DFT results

## orthorhombic Pb2SbNbO6 (space group Amm2, #38)
PBE0@PBE results
calculated smallest direct gap: 2.212 eV

## Sn4Se5S3 (space group Cm), +1% uniaxial strain along [100]
HSE06@PBE results
calculated smallest direct gap: 1.027 eV

## hexagonal nickel (space group P6_3/mmc, #194)
EAM (force field) results
remark: without LO-TO splitting
highest zone-center phonon: 316 cm⁻¹

## CaLa2HfZn4 (space group R-3m)
MACE-MPA-0 (machine-learned potential) results
bulk modulus: 50 GPa

## rhombohedral ruthenium nitride Ru2N (space group R-3m, #166)
PW91 results
calculated band gap: 0.00 eV

## tetragonal ordered W0.75Mo0.25O3 (space group I4mm, #107), biaxially strained by +0.75% in the (100) plane
DFT-r2SCAN results
calculated smallest direct gap: 0.686 eV

## monoclinic RbTaO3 (space group C2/m), +2.4% uniaxial strain along [010]
DFT-PBEsol results
lattice constant a: 9.533 Å
lattice constant b: 8.720 Å
lattice constant c: 8.067 Å
density: 6.254 g/cm³
mean distance to the nearest neighbour: 2.092 Å
shortest distance from O to its first shell of neighbours: 1.823 Å
lab value: RbTaO3 (C2/m): a = 9.589, b = 8.505, c = 8.135 Å (X-ray diffraction, on the paper's own axes)

## orthorhombic TiNbCo4 intermetallic (space group Pmma, #51), biaxially strained by +1.6% in the (010) plane
DFT-PBEsol results
density of states within about 0.4 eV of the Fermi level: 1.468 states/eV per atom
spin polarisation near the Fermi level: -13.84 %
largest spin moment on one atom: 0.579 μB
energy relative to the unstrained cell: 7.737 meV/atom
mean in-plane stress, positive in tension: 6.360 GPa

## c-silicon
DFT-r2SCAN results
shear modulus (Hill average): 68.57 GPa
Young's modulus (Hill average): 166.5 GPa
elastic constant C11: 167.8 GPa
elastic constant C12: 61.55 GPa
elastic constant C44: 81.34 GPa
lab value: shear modulus = 66.5 GPa, Young's modulus = 160 GPa (roughly), C11 = 165.7 GPa (single crystal, 298 K, adiabatic), C12 = 63.9 GPa (cubic, single crystal, 298 K), C44 = 79.6 GPa (cubic, single crystal, 298 K)

## Ta4WC5 (space group C2/m)
DFT-PBEsol results
density of states within about 0.2 eV of the Fermi level: 0.324 states/eV per atom

## orthorhombic Ge3Si11 (space group Imm2, #44)
DFT-PBE results
volume: 21.1 Å³ per atom

## HfSeTe, isolated sheet, biaxial in-plane strain ε = +4.8%
DFT-r2SCAN results
remark: doubtful
ionization energy: 5.58 eV

## triclinic B4N2AsP (space group P1, #1), [001] axis strained uniaxially by +2%
WC results
density of states within about 0.2 eV of the Fermi level: 0.154 states/eV per atom

## tetragonal silicon diselenide (space group I-42d, #122)
revPBE results
hole mass (harmonic mean over directions): 1.166 m_e

## tin tungsten sulfide SnWS4, isolated sheet
DFT-PBEsol results
work function: 5.55 eV

## orthorhombic ordered Ge0.5Si0.5O2 (space group Fmmm, #69), at 16 GPa
GLLB-SC results
remark: doubtful
hole mass (harmonic mean over directions): 2.644 m_e

## Hf2ZrSiO8 (space group Cm)
PET-OMat-S (machine-learned potential) results
volume: 13.0 Å³ per atom

## tetragonal ThCu2Sn2 intermetallic (space group P4/nmm, #129), biaxially strained by +2% in the (001) plane
r²SCAN+SOC results
remark: doubtful
density of states within about 0.2 eV of the Fermi level: 0.312 states/eV per atom

## rhombohedral germanium telluride
PET-OMat-S (machine-learned potential) results
lowest optical phonon at the zone centre (negative if imaginary): 97.53 cm⁻¹

## orthorhombic MgCdHF3 (space group Cmcm, #63), biaxially strained by +1.5% in the (001) plane
PET-OMat-S (machine-learned potential) results
energy relative to the unstrained cell: 1.868 meV/atom
mean in-plane stress, positive in tension: 1.523 GPa

## MgPb (space group P4/mmm), +3.6% biaxial strain in the (001) plane, other dimensions held
DFT-PBE results
mean distance to the nearest neighbour: 3.328 Å
shortest distance from Pb to its first shell of neighbours: 3.328 Å
longest distance from Pb to its first shell of neighbours: 3.872 Å

## trigonal Ge3SSeTe (space group P3m1, #156)
DFT (LDA) results
formation energy: -0.22 eV per atom

## zinc lead oxide ZnPb2O3, isolated sheet
r²SCAN+rVV10 results
remark: doubtful
hole mass (harmonic mean over directions): 0.800 m_e

## cubic Sr3AsSb (space group Pm-3m, #221)
PBEsol+D3(BJ) results
remark: doubtful: the gap is so narrow that the bands may be inverted
hole mass (harmonic mean over directions): 0.066 m_e